Calculated properties

r²SCAN+rVV10 gives Ag2MoO4 (space group Pnma) an energy of formation of -1.30 eV/atom. Measurements on Ag2MoO4 (Fd-3m) find a formation enthalpy of -840.9 kJ/mol. DFT (r2SCAN) predicts that Be₂Si₂C₃ (space group P4̄m2, tetragonal) has an energy of formation of -0.27 eV/atom. DFT (r2SCAN) gives HfZr₂O₆ (space group Pbca, orthorhombic) an energy of formation of -3.75 eV/atom. DFT (r2SCAN) predicts that Sc10GeN9 (space group P4mm) (no spin) has an energy of formation of -1.86 eV/atom. r²SCAN+rVV10 predicts that Sc₃₁As₁₀S₃₀ (space group P1, triclinic) has an energy of formation of -2.02 eV/atom. DFT (r2SCAN) gives ZrSn₂ (space group Fddd, orthorhombic) an energy of formation of -0.43 eV/atom. DFT (r2SCAN) gives beta-PbO2 (space group P42/mnm) an energy of formation of -0.95 eV/atom. In experiments on it, the formation enthalpy is -277.4 kJ/mol (tetragonal, 298 K). DFT (r2SCAN) predicts that Ru3Al2Ge2 (space group I4/mmm) has an energy of formation of -0.49 eV/atom. r²SCAN+rVV10 predicts that CsTa₂₅Te₆Se₄ (space group P4̄, tetragonal) has an energy of formation of -0.32 eV/atom. hybrid DFT (HSE06) gives MgSn(BO3)2 (space group R-3) an energy of formation of -2.38 eV/atom. DFT (r2SCAN) predicts that Sr₂Ca₂YbC₃P₂ (space group Pnma, orthorhombic) has an energy of formation of -0.75 eV/atom. r²SCAN0 predicts that GaSnTaO₆ (space group P4₂nm, tetragonal) has an energy of formation of -2.42 eV/atom. r²SCAN+rVV10 gives Mg3GeTe (space group R-3m) an energy of formation of -0.59 eV/atom. DFT (r2SCAN) predicts that TiNb₄S₄ (space group Cm, monoclinic) has an energy of formation of -1.12 eV/atom. DFT (r2SCAN) gives CaSc₂Zr₁₀C₈O₈ (space group R3̄m, rhombohedral) an energy of formation of -2.06 eV/atom. r²SCAN+rVV10 gives Sr4ZnPbN2 (space group Cmmm) an energy of formation of -0.68 eV/atom. hybrid DFT (HSE06) gives RbBaSrYTi4O12 (space group P2/c) an energy of formation of -3.19 eV/atom. DFT (r2SCAN) gives MnFeAl4 (space group P4/mmm) (no spin) an energy of formation of -0.15 eV/atom. DFT (r2SCAN) predicts that Zr₃₆Ni₁₁SnN₁₂ (space group Pmm2, orthorhombic) has an energy of formation of -1.04 eV/atom. DFT (r2SCAN) predicts that Pt₃AuSi (space group P4/nmm, tetragonal) has an energy of formation of -0.47 eV/atom. DFT (r2SCAN) gives Sn5As6 (space group P-3m1) (no spin) an energy of formation of 0.03 eV/atom. r²SCAN+rVV10 gives K2Sn3O7 (space group P-1) an energy of formation of -1.91 eV/atom. hybrid DFT (HSE06) predicts that CuAl2AsSe2 (space group I-4m2) has an energy of formation of -0.73 eV/atom. DFT (r2SCAN) gives KBiTe₂ (space group C2/c, monoclinic) an energy of formation of -0.68 eV/atom. DFT (r2SCAN) gives ScZrCu₂As₃ (space group P6₃mc, hexagonal) an energy of formation of -0.85 eV/atom. r²SCAN+rVV10 predicts that In₂SiSe₄ (space group I222, orthorhombic) has an energy of formation of -0.53 eV/atom. r²SCAN0 gives BiMg₁₆Si₇O₃₁F (space group Cm, monoclinic) an energy of formation of -2.96 eV/atom. DFT (r2SCAN) predicts that Sr₂B₂O₅ (space group P1̄, triclinic) has an energy of formation of -3.02 eV/atom. hybrid DFT (HSE06) predicts that ScRhO₃ (space group R3̄, rhombohedral) has an energy of formation of -2.27 eV/atom. DFT (r2SCAN) gives Cs₄Co₂W₂N₇ (space group P1̄, triclinic) an energy of formation of -0.40 eV/atom. DFT (r2SCAN) gives LaRuAl (space group Pnma, orthorhombic) an energy of formation of -0.51 eV/atom. DFT (r2SCAN) predicts that scheelite-type BaWO₄ (space group I4₁/a, tetragonal) has an energy of formation of -2.88 eV/atom. Experimentally, it has a formation enthalpy of -407.7 kcal/mol (298 K).